DFT results

1T-tantalum ditelluride (P3̄m1, #164) / PBE+D3(BJ) / ρ: 9.441 g/cm3 / mean nearest-neighbour distance: 2.788 Å / length of lattice vector a: 3.643 Å / cell length c: 6.674 Å / minimum nearest-neighbour distance for Ta: 2.788 Å [experiment: TaTe2 (P-3m1): a = 3.7 Å (film, 1 layer, RHEED at room temperature); TaTe2 (monoclinic, C2/m): density = 9.4 g/cm³ (298 K)]
cubic CaRuO3 (Pm-3m) / PBEsol / ρ: 5.433 g/cm3 / mean nearest-neighbour distance: 2.093 Å / length of lattice vector a: 3.867 Å / avg. NN distance at the Ca site (12 neighbors): 2.734 Å
hexagonal Pt1 Ru2 (P6₃/mmc, #194) / PBEsol / ρ: 15.78 g/cm3 / mean nearest-neighbour distance: 2.610 Å / length of lattice vector a: 2.719 Å / cell length c: 13.06 Å / avg. NN distance at the Pt site (12 neighbors): 2.733 Å
Pb3Si (R3m) / PBE / ρ: 7.250 g/cm3 / mean nearest-neighbour distance: 2.801 Å / length of lattice vector a: 4.663 Å / cell length c: 23.71 Å / avg. NN distance at the Pb site (4 neighbors): 2.941 Å
trigonal C1 Ge2 Sn1 Ti2 (P3m1, #156) / rev-vdW-DF2 / ρ: 5.437 g/cm3 / mean nearest-neighbour distance: 2.325 Å / length of lattice vector a: 3.137 Å / cell length c: 13.32 Å / mean first-shell distance ⟨R⟩ for the Ti site: 2.388 Å
monoclinic Ga2 La1 N12 Sc8 Y1 (C2/m, #12) / r2SCAN / ρ: 5.107 g/cm3 / mean nearest-neighbour distance: 2.221 Å / length of lattice vector a: 9.236 Å / b-axis lattice constant: 9.219 Å / cell length c: 7.213 Å / lattice angle β of the conventional cell: 108.6 °
orthorhombic Pb1 Pd4 Si1 (Pmmn, #59) / PBE / ρ: 10.86 g/cm3 / mean nearest-neighbour distance: 2.483 Å / length of lattice vector a: 4.469 Å / b-axis lattice constant: 5.668 Å / cell length c: 7.977 Å / avg. NN distance at the Pb site (11 neighbors): 3.043 Å
cubic BaZrO3 (Pm-3m), at 1.5 GPa / PBEsol / ρ: 6.347 g/cm3 / mean nearest-neighbour distance: 2.256 Å / avg. NN distance at the Ba site (5 neighbors): 2.946 Å [experiment: BaZrO3 (cubic perovskite, Pm-3m) at ambient pressure: density = 6.23 g/cm³ (theoretical density)]
cubic K1 Re2 S6 (Fd3̄m, #227) / PBE / ρ: 4.305 g/cm3 / mean nearest-neighbour distance: 2.501 Å / length of lattice vector a: 12.30 Å / avg. NN distance at the Re site (6 neighbors): 2.348 Å
monoclinic Hf1 N4 Nb2 V1 (P2/m, #10) / PBEsol / ρ: 9.530 g/cm3 / mean nearest-neighbour distance: 2.149 Å / length of lattice vector a: 5.291 Å / b-axis lattice constant: 3.070 Å / cell length c: 5.362 Å / lattice angle β of the conventional cell: 109.5 °
TiTaNbC3 (I4mm) / LDA / ρ: 9.488 g/cm3 / mean nearest-neighbour distance: 2.148 Å / length of lattice vector a: 3.093 Å / cell length c: 13.09 Å / avg. NN distance at the Ti site (6 neighbors): 2.177 Å
tetragonal Al2 O6 Sr1 Ti1 (P4/mmm, #123) / r2SCAN / ρ: 4.830 g/cm3 / mean nearest-neighbour distance: 1.960 Å / length of lattice vector a: 3.664 Å / cell length c: 7.307 Å / avg. NN distance at the Ti site (12 neighbors): 2.475 Å
tetragonal Al3 Ge2 (P4/mbm, #127) / r2SCAN / ρ: 4.303 g/cm3 / mean nearest-neighbour distance: 2.678 Å / length of lattice vector a: 7.565 Å / cell length c: 3.050 Å / mean first-shell distance ⟨R⟩ for the Al site: 2.735 Å
cubic Mo3 Ti1 (Fm3̄m, #225) / PBE / ρ: 8.856 g/cm3 / mean nearest-neighbour distance: 2.734 Å / length of lattice vector a: 6.315 Å / avg. NN distance at the Ti site (8 neighbors): 2.734 Å
monoclinic O6 Ti2 Zr1 (C2, #5) / PBEsol (remark: doubtful) / ρ: 2.474 g/cm3 / b-axis lattice constant: 5.733 Å / cell length c: 6.410 Å / lattice angle β of the conventional cell: 90.92 ° [experiment: O6 Ti2 Zr1 (srilankite, Pbcn): density = 4.77 g/cm³]
trigonal Al1 Ge2 S5 Sb1 (P3m1, #156) / rev-vdW-DF2 / ρ: 4.086 g/cm3 / mean nearest-neighbour distance: 2.585 Å / length of lattice vector a: 3.739 Å / cell length c: 15.25 Å / mean first-shell distance ⟨R⟩ for the S site: 2.667 Å
monoclinic Cu1 Mg1 O2 (Pm, #6) / PBE / ρ: 4.008 g/cm3 / mean nearest-neighbour distance: 1.953 Å / length of lattice vector a: 5.286 Å / b-axis lattice constant: 3.298 Å / cell length c: 11.39 Å / lattice angle β of the conventional cell: 90.84 °
TaV2Si3C6 (P3m1) / PBEsol / ρ: 5.437 g/cm3 / mean nearest-neighbour distance: 1.917 Å / length of lattice vector a: 3.143 Å / cell length c: 15.68 Å / avg. NN distance at the V site (4 neighbors): 1.931 Å
HfSiC2 (P3m1) / PBE / ρ: 7.215 g/cm3 / mean nearest-neighbour distance: 1.984 Å / length of lattice vector a: 3.332 Å / cell length c: 11.04 Å / avg. NN distance at the Hf site (4 neighbors): 2.131 Å
rhombohedral Be1 S2 Zn1 (R3̄m, #166) / PBE / ρ: 3.977 g/cm3 / mean nearest-neighbour distance: 2.397 Å / length of lattice vector a: 3.430 Å / cell length c: 17.03 Å / avg. NN distance at the Be site (6 neighbors): 2.355 Å
cubic Al4 Cd1 Cu1 O8 (F4̄3m, #216), -1% (001) biaxial strain / PBE / ρ: 4.752 g/cm3 / mean nearest-neighbour distance: 1.948 Å / shortest center-to-vertex distance in the Cu coordination polyhedron: 2.022 Å / first-shell Cu bond distance (max.): 2.022 Å / strain perpendicular to the (001) plane: 1.384 %
zinc-blende SiGe (F-43m) / PBEsol / ρ: 3.898 g/cm3 / mean nearest-neighbour distance: 2.406 Å / length of lattice vector a: 5.557 Å / avg. NN distance at the Si site (4 neighbors): 2.406 Å
monoclinic Bi1 S3 Sb1 (C2/m, #12) / r2SCAN+D3(BJ) / ρ: 5.487 g/cm3 / mean nearest-neighbour distance: 2.540 Å / length of lattice vector a: 14.40 Å / b-axis lattice constant: 3.857 Å / cell length c: 9.369 Å / lattice angle β of the conventional cell: 96.57 °
trigonal Hf3 S3 Se5 Ti1 (P3m1, #156) / PBE+D3(BJ) / ρ: 6.639 g/cm3 / mean nearest-neighbour distance: 2.576 Å / length of lattice vector a: 3.624 Å / cell length c: 23.62 Å / avg. NN distance at the Ti site (6 neighbors): 2.574 Å
trigonal Pb3 S2 Se1 (P3m1, #156) / PBE / ρ: 5.786 g/cm3 / mean nearest-neighbour distance: 2.815 Å / length of lattice vector a: 4.241 Å / cell length c: 14.09 Å / avg. NN distance at the Pb site (4 neighbors): 2.939 Å
cubic Fe3 Rh1 (Fm3̄m, #225) / PBEsol / ρ: 9.245 g/cm3 / mean nearest-neighbour distance: 2.508 Å / length of lattice vector a: 5.792 Å / avg. NN distance at the Rh site (8 neighbors): 2.508 Å
orthorhombic Hf1 Nb3 O4 S4 (Cmmm, #65) / PBE / ρ: 5.636 g/cm3 / mean nearest-neighbour distance: 2.197 Å / length of lattice vector a: 6.798 Å / b-axis lattice constant: 8.650 Å / cell length c: 6.508 Å / mean first-shell distance ⟨R⟩ for the Nb site: 2.072 Å
orthorhombic Nb1 O4 Sb1 (Pnna, #52) / PBEsol / ρ: 5.697 g/cm3 / mean nearest-neighbour distance: 1.945 Å / length of lattice vector a: 5.564 Å / b-axis lattice constant: 11.80 Å / cell length c: 4.949 Å / minimum nearest-neighbour distance for Nb: 1.859 Å [experiment: Nb1 O4 Sb1 (stibiocolumbite, Pna21): density = 5.68 g/cm³]
cubic WP₂ (tungsten diphosphide) (Pa3̄, #205) / r2SCAN / ρ: 7.877 g/cm3 / mean nearest-neighbour distance: 2.334 Å / length of lattice vector a: 5.918 Å / minimum nearest-neighbour distance for W: 2.485 Å [experiment: WP2 (phase not stated): density = 9.17 g/cm³ (X-ray)]
cubic Sb (antimony) (Fm3̄m, #225) / PBE / ρ: 7.372 g/cm3 / mean nearest-neighbour distance: 3.385 Å / length of lattice vector a: 4.787 Å / avg. NN distance at the Sb site (12 neighbors): 3.385 Å [experiment: a = 4.61 Å (diffraction); Sb (alpha (grey), rhombohedral, R-3m): density = 6.68 g/cm³ (298 K)]
B1 silicon carbide / PBE / ρ: 3.984 g/cm3 / mean nearest-neighbour distance: 2.029 Å / length of lattice vector a: 4.059 Å / minimum nearest-neighbour distance for Si: 2.029 Å [experiment: SiC (4H, P63mc): density = 3.2 g/cm³]
orthorhombic Al4 N1 Sb3 (Cmmm, #65) / r2SCAN / ρ: 4.969 g/cm3 / mean nearest-neighbour distance: 2.580 Å / length of lattice vector a: 7.433 Å / b-axis lattice constant: 14.97 Å / cell length c: 2.927 Å / avg. NN distance at the N site (8 neighbors): 2.373 Å